Computed values

| compound | symmetry | system | theory | volume per atom [Å^3/atom] | expt. |
|---|---|---|---|---|---|
| Al6P2As3Sb | Pmm2 | - | PET-OMAD-S+D3(BJ) (machine-learned potential) | 22 | - |
| tetragonal ordered PbS0.5Se0.5 | I41/amd | pressure: 2 GPa | vdW-DF2 | 30 | - |
| monoclinic AlGa2YN4 | Pm | - | r2SCAN | 13 | - |
| wurtzite GaP | P63mc | - | MS1 | 21 | GaP (F-43m): volume 20.24 Å³/atom (diffraction) |
| tetragonal AuNbHf2 | P4/mmm | - | r²SCAN+SOC | 19 | - |
| Heusler ScPd2Sn | Fm-3m | - | r2SCAN | 17 | volume 17.19 Å³/atom (diffraction) |
| monoclinic BiMgAsO4 | Cm | - | PBEsol | 14 | - |
| tetragonal Ag3AuSc2 | P4mm | - | r²SCAN+rVV10 | 18 | - |